At the r2SCAN level, W7Mo24Ge (space group #225) shows a calculated bandgap of 0.00 eV.
According to HSE06, 2H-WSe2 (space group P63/mmc) has a calculated bandgap of 1.50 eV. As measured, it has a band gap of 1.3 eV (2H, time-resolved ARPES).
According to HSE06+D3, wurtzite AlSb (space group P63mc) has a calculated bandgap of 1.64 eV. Measurements on AlSb (zincblende, F-43m) find a band gap of 1.63 eV.
According to r2SCAN, TiGaAl2 (space group I4/mmm) has a calculated bandgap of 0.00 eV.
At the HSE06 level, InTa3O9 (space group #15) shows a calculated bandgap of 5.72 eV.
At the r2SCAN+rVV10 level, LiSn4Te5 (space group #139) shows a calculated bandgap of 0.00 eV.
At the r2SCAN level, LiSmS2 (space group #141) (remark: 4f levels left out) shows a calculated bandgap of 2.31 eV.
According to r2SCAN+rVV10, LaRhS3 (space group #62) has a calculated bandgap of 0.85 eV.
According to HSE06, Mg3Hg12FeS16 (space group I-43m) has a calculated bandgap of 1.13 eV.
According to HSE06, Cu2InBS4 (space group #121) has a calculated bandgap of 1.42 eV.
At the r2SCAN level, Fe5Ga2Si (space group #139) shows a calculated bandgap of 0.00 eV.
According to r2SCAN, potassium thioarsenite (space group #198) has a calculated bandgap of 2.95 eV.
At the HSE06 level, SrPb3S4 (space group #221) shows a calculated bandgap of 0.94 eV.
At the HSE06 level, palmierite-type Ba3Nb2O8 (space group R-3m) shows a calculated bandgap of 6.15 eV.
At the an optimally tuned hybrid with spin-orbit coupling level, defect chalcopyrite cadmium indium telluride shows a calculated bandgap of 1.59 eV. Experimentally, CdIn2Te4 (I-4) has a band gap of 1.15 eV (293 K, indirect, unpolarized, optical absorption).
At the HSE06 level, Cu2MgGeSe4 (space group #121) shows a calculated bandgap of 1.28 eV.
According to r2SCAN, aluminum vanadate (space group #2) has a calculated bandgap of 3.49 eV.
At the HSE06 level, AgCdGaTe3 (space group #8) shows a calculated bandgap of 0.75 eV.
At the r2SCAN+rVV10 level, TlLuTe2 (space group #166) shows a calculated bandgap of 0.73 eV.
At the r2SCAN level, MgPdZn2 (space group #139) shows a calculated bandgap of 0.00 eV.
According to HSE06, Be35NbO36 (space group #1) has a calculated bandgap of 1.95 eV.
According to G0W0 with spin-orbit coupling, Mg3ZnTe4 (space group I-42m) has a calculated bandgap of 3.42 eV.
At the r2SCAN+rVV10 level, BiSc4Te3 (space group #187) shows a calculated bandgap of 0.00 eV.
At the r2SCAN+rVV10 level, Hg3Te2Se (space group #9) shows a calculated bandgap of 0.00 eV.
At the r2SCANh level, LuAg16B15Se32 (space group #82) shows a calculated bandgap of 2.49 eV.
According to HSE06, MgZnSnO4 (space group #91) has a calculated bandgap of 3.99 eV.
According to r2SCAN+rVV10, Ni5SbSe2 (space group I4/mmm) (no spin) has a calculated bandgap of 0.00 eV.
At the HSE06 level, TbCoSc6I12 (space group #148) (remark: 4f levels left out) shows a calculated bandgap of 1.03 eV.
At the HSE06 level, Ba16FeGe15Si16 (space group #146) shows a calculated bandgap of 0.47 eV.
At the HSE06 level, Sr3Bi2Te2S4 (space group #166) shows a calculated bandgap of 1.45 eV.
At the r2SCAN level, Rb3Ca2F7 (space group #139) shows a calculated bandgap of 6.96 eV.
According to HSE06, Mg7NiIn8F40 (space group P-1) has a calculated bandgap of 5.18 eV.